zinc blende HgSe in F4̄3m, (001) plane strained biaxially by +2.4%; PBEsol (remark: doubtful: differences from other cells or methods may come from unequal k-meshes, smearings or other settings); lowest optical phonon at the zone centre (negative if imaginary): 115.7 cm⁻¹
Ge2Bi2SeSTe3 in Cm, at 4 GPa; GLLB-SC; calculated band gap: 0.37 eV
Si4C3Ge in Cm; PBEsol; shortest distance from Si to its first shell of neighbours: 1.865 Å; longest distance from Si to its first shell of neighbours: 2.015 Å
Mn₂Fe₃ in C2/m; r2SCAN; net moment: 1.79 μB/atom
CdGe₂I₆ in P3̄m1, (0001) plane strained biaxially by +2%; GLLB-SC (remark: doubtful); hole mass (harmonic mean over directions): 1.370 m_e
RuPdNiSi₆ in P3m1; PBE; volume: 14.9 Å³/atom
Rb₂CsScF₆ in I4/m, (110) plane strained biaxially by -1.2%; r2SCAN; volume: 20.2 Å³/atom
FeNiSbBr in P3m1, on the lattice of FeNiAsBr; PBEsol; net moment: 0.52 μB/atom
PbBiFeTiO₆ in Imm2, (001) plane strained biaxially by +1%; r2SCAN; hole mass (harmonic mean over directions): 0.554 m_e; largest spin moment on one atom: 4.026 μB; energy relative to the unstrained cell: 1.339 meV/atom; mean in-plane stress, positive in tension: 1.615 GPa
CdSnO₃ in C2/m, uniaxial strain ε = +2.4% along [010]; r2SCAN; calculated band gap: 1.25 eV; vs measured: unstrained CdSnO3 (Pnma): band gap 3.0 eV (powder)
SbSBr in Pnma; LDA; mean electron mass: 0.37 m_e
YScIn₂N₄ in Cm, (100) plane strained biaxially by -1%; r2SCAN; energy relative to the unstrained cell: 3.539 meV/atom; mean in-plane stress, positive in tension: -4.154 GPa
MnAl in Pm3̄m; LDA (remark: doubtful: the cell is unstable against strain in DFT); elastic constant C11: 169.4 GPa; elastic constant C12: 187.7 GPa; elastic constant C44: 122.7 GPa
AuNiSn₂ in R3; PET-OMat-S (machine-learned potential) (remark: without LO-TO splitting); top optical phonon: 225 cm-1
orthorhombic LaTaO₄, (001) in-plane biaxial strain of -3.6%, no out-of-plane cell relaxation; PBE; mean distance to the nearest neighbour: 2.007 Å; shortest distance from Ta to its first shell of neighbours: 1.889 Å; longest distance from Ta to its first shell of neighbours: 2.131 Å
Co21In2Ge6 in Fm-3m; PBE; volume: 12.9 Å³/atom
ordered GaP₀.₅As₀.₅ in Pmn2₁, (001) plane strained biaxially by -2%; PET-OMat-S (machine-learned potential); energy relative to the unstrained cell: 6.631 meV/atom; mean in-plane stress, positive in tension: -2.455 GPa
Ta2S5 in I4/mmm; RPBE (remark: doubtful: it includes the strain energy of another functional's geometry); energy relative to the C2/m structure: 171.8 meV/atom
Cr₃MnSi₄ in R3; PBEsol; net moment: 0.33 μB/atom
ReSSe in P-6m2; PBE+D3(BJ); bulk modulus: 40 GPa
Si-I; HSEsol; calculated smallest direct gap: 3.303 eV; vs measured: smallest direct gap 3.5 eV (298 K, at zone centre)
BaNi₂GeAs in C2/m; SevenNet-0 (machine-learned potential); volume: 20.3 Å³/atom
LaCrGe₃ in P6₃/mmc; PW91; net moment: 0.27 μB/atom; vs measured: saturation moment per atom 0.24 μB (hexagonal, magnetization)
LuFe₄P₁₂ in Im3̄; LDA; density: 5.700 g/cm³; mean distance to the nearest neighbour: 2.239 Å; lattice constant a: 7.655 Å; mean distance from the Lu site to its 12 nearest neighbours: 2.921 Å; vs measured: a = 7.777 Å (filled skutterudite)